{"formula": "barium tungstate", "sg": "#36", "xc": "r²SCAN", "crystal density [g/cm^3]": 7.40, "energy relative to the most stable decomposition products [meV atom⁻¹]": 107, "cohesive energy Ec [eV/atom]": 6.33, "experiment": "BaWO4 (tetragonal, I41/a): density 6.35 g/cm³"}
{"formula": "rutile NbO2", "sg": "P42/mnm", "case": "double counting: following, kelvin: 1200", "xc": "PBEsol+DMFT at 1200 K, paramagnetic", "band gap of the paramagnetic state from DMFT [eV]": 0.0, "DMFT quasiparticle mass enhancement m*/mb": 1.2, "electronic specific heat coefficient γ per formula unit from dynamical mean-field theory [mJ/(mol K²)]": 4.3, "DMFT long-time local moment along one axis in the paramagnetic state, maximum over sites [Bohr magnetons]": 0.3, "maximum instantaneous local moment along a single axis (DMFT) [Bohr magnetons]": 1.44, "experiment": "NbO2 (I41/a): band gap 0.88 eV"}
{"formula": "BaAlSnBi", "sg": "#139", "xc": "PBE", "magnetization M [μB per atom]": 0.00}
{"formula": "VOsSi", "sg": "Pnma", "xc": "r²SCAN", "largest site-resolved magnetic moment [Bohr magnetons]": 1.24, "saturation magnetization [T]": 0.00, "abs(P(EF)) [%]": 0.0, "magnetic energy difference ΔE = E_other − EFM (lowest-energy other order) [meV per magnetic atom]": -44}
{"formula": "Ba2AgBS4", "sg": "Amm2", "xc": "HSE06", "computed band-gap energy [eV]": 2.86}
{"formula": "AgMnF4", "sg": "P21/c", "xc": "r²SCAN+U", "mean atomic volume [Å^3/atom]": 13.0}
{"formula": "MnGeO4", "sg": "Pnc2", "xc": "HSE06", "computed band-gap energy [eV]": 3.00}
{"formula": "HfNiIr", "sg": "#62", "xc": "r²SCAN", "formation energy per atom [eV/atom]": -0.66}
{"formula": "LiLuS2", "sg": "#164", "xc": "r²SCAN+rVV10", "mean atomic volume [Å^3/atom]": 19.4}
{"formula": "PbCr2O4", "sg": "#227", "xc": "PBE", "crystal density [g/cm^3]": 6.91, "energy relative to the most stable decomposition products [meV atom⁻¹]": 116, "cohesive energy Ec [eV/atom]": 4.99}
{"formula": "barium metatantalate", "sg": "#12", "xc": "PBE", "computed band-gap energy [eV]": 4.02, "experiment": "BaTa2O6 (orthorhombic): band gap 4.1 eV"}
{"formula": "cesium stannate", "sg": "#36", "xc": "r²SCAN+rVV10", "mean atomic volume [Å^3/atom]": 24.9}
{"formula": "Ba4SnSbI", "sg": "#74", "xc": "r²SCAN+rVV10", "crystal density [g/cm^3]": 3.85, "energy relative to the most stable decomposition products [meV atom⁻¹]": 189, "cohesive energy Ec [eV/atom]": 3.48}
{"formula": "Cs3Ac2Cl9", "sg": "#150", "xc": "PBE", "mean atomic volume [Å^3/atom]": 44.0}
{"formula": "Hg3SO4", "sg": "#2", "xc": "r²SCAN+D4", "mean atomic volume [Å^3/atom]": 17.9}
{"formula": "LiMg6CrO8", "sg": "#123", "xc": "r²SCAN+U", "crystal density [g/cm^3]": 3.81, "energy relative to the most stable decomposition products [meV atom⁻¹]": 38}
{"formula": "PbEu2SnTe4", "sg": "#123", "xc": "r²SCAN", "magnetization M [μB per atom]": 0.00}
{"formula": "CuCoF6", "sg": "#15", "xc": "r²SCAN+U", "crystal density [g/cm^3]": 4.46}
{"formula": "Ta5C4", "sg": "P-3m1", "xc": "PBE", "mean atomic volume [Å^3/atom]": 12.1}
{"formula": "Fe4BeSi5", "sg": "#12", "xc": "r²SCAN", "crystal density [g/cm^3]": 6.12, "energy relative to the most stable decomposition products [meV atom⁻¹]": 182, "cohesive energy Ec [eV/atom]": 4.67, "electronic density of states at the Fermi level N(EF) [per eV per atom]": 0.07}
{"formula": "barium bromoiodide", "sg": "#62", "case": "start: r²SCAN", "xc": "G0W0 from r²SCAN", "minimum direct band gap Eg (G0W0 on r2SCAN) [eV]": 5.65, "minimum direct gap minus fundamental gap from G0W0 on top of r2SCAN [eV]": 0.00, "experiment": "optical gap 5.3 eV (78 K)"}
{"formula": "Sm2Cu2Cd", "sg": "P4/mbm", "xc": "r²SCAN", "formation energy per atom [eV/atom]": -0.29}
{"formula": "L12 Ni3Pt", "sg": "Pm-3m", "xc": "r²SCAN", "magnetization M [μB per atom]": 0.71, "experiment": "saturation moment per atom 0.415 μB (Cu3Au type, 0 K, ordered state)"}
{"formula": "Rb4OI2", "sg": "#139", "xc": "PBE", "mean atomic volume [Å^3/atom]": 42.1}
{"formula": "CoCu2Ga6", "sg": "#139", "xc": "r²SCAN", "magnetization M [μB per atom]": 0.00}
{"formula": "GdPt4Hg", "sg": "#216", "xc": "the free ion's multiplets", "theoretical free-ion effective moment per f ion at 300 K [Bohr magnetons]": 7.9}
{"formula": "LiCdGe", "sg": "#187", "xc": "r²SCAN", "magnetization M [μB per atom]": 0.00}
{"formula": "RhP2O7", "sg": "P21", "xc": "r²SCAN", "crystal density [g/cm^3]": 3.64, "cohesive energy Ec [eV/atom]": 5.03}
{"formula": "Mn4Rh", "sg": "I4/m", "xc": "PBE", "largest site-resolved magnetic moment [Bohr magnetons]": 2.38, "saturation magnetization [T]": 0.00, "abs(P(EF)) [%]": 0.0, "magnetic energy difference ΔE = E_other − EFM (lowest-energy other order) [meV per magnetic atom]": -180}
{"formula": "Pb2HfTiO6", "sg": "#99", "xc": "HSE06 with spin-orbit coupling", "bandgap calculated using HSE06 with SOC [eV]": 3.20, "valence-band-edge spin splitting calculated with HSE06 [meV]": 2, "Rashba parameter at the valence band maximum (HSE06) [eV Å]": 0.10, "HSE06 spin-splitting energy ΔE at the CBM [meV]": 19, "Rashba parameter at the conduction band minimum (HSE06) [eV Å]": 0.42, "fraction of the CBM spin texture along a single axis (HSE06) [%]": 50}
{"formula": "molybdenum phosphide", "sg": "#187", "xc": "r²SCAN", "mean atomic volume [Å^3/atom]": 14.4, "experiment": "volume 14.35 Å³/atom (diffraction)"}
{"formula": "Cs2VCl5", "sg": "#123", "xc": "r²SCAN+U", "largest site-resolved magnetic moment [Bohr magnetons]": 1.76, "saturation magnetization [T]": 0.00, "magnetic energy difference ΔE = E_other − EFM (lowest-energy other order) [meV per magnetic atom]": -8}